Computed values

Q: What does r2SCAN give for the (100) surface of cotunnite PbCl2 (space group Pnma) (7.7 Å film)?
A: The calculated band gap is 4.00 eV.
Measurements on PbCl2 (Pnma) find a band gap of 4.86 eV (probably a direct gap, at an unstated temperature, from optical spectra, on microcrystals embedded in NaCl).